Ba3ErRu2O9 (P63/mmc): theory against experiment

Volume. Calculations give 14.43 Å³/atom with DFT-r2SCAN. Measurements give 14.43 Å³/atom (diffraction).